DFT results

We ran r²SCAN+rVV10 on NiGePoO (P4/nmm) and found that its magnetic moment is 0.1 μB/atom. We ran r2SCAN on Y₅Sc₄ (No. 69) and found that its magnetic moment is 0.2 μB/atom. When RbScVCl6 (P-31c) is calculated with r²SCAN+U+rVV10, the magnetic moment is 0.3 μB/atom. When quadruple perovskite BiCu₃Cr₄O₁₂ (No. 204) is calculated with r²SCAN+U, the magnetic moment is 0.0 μB/atom. As measured, BiCu3Cr4O12 (A-site ordered quadruple perovskite, low-temperature charge-disproportionated phase, C2/m) has a saturation moment per atom of 0.25 μB (powder, SQUID magnetometry). We ran r2SCAN on AlMo₄Se₈ (No. 216) and found that its magnetic moment is 0.1 μB/atom. When K₃AgCo₂Cl₈ (No. 164) is calculated with r²SCAN+U+rVV10, the magnetic moment is 0.0 μB/atom. We ran r2SCAN on MnPt5Se (P4/mmm) and found that its magnetic moment is 0.0 μB/atom. When GdAg₃Cl₆ (No. 5) is calculated with r²SCAN+rVV10, the magnetic moment is 0.7 μB/atom. When K₃LaPu₂Se₆ (No. 12) is calculated with r²SCAN+rVV10, the magnetic moment is 0.0 μB/atom. We ran r2SCAN on Na₂CuHgF₆ (No. 14) and found that its magnetic moment is 0.1 μB/atom. We ran r²SCAN+rVV10 on YScTe (No. 129) and found that its magnetic moment is 0.0 μB/atom. We ran r²SCAN+rVV10 on Ce₄SnSe₃ (No. 139) and found that its magnetic moment is 0.0 μB/atom.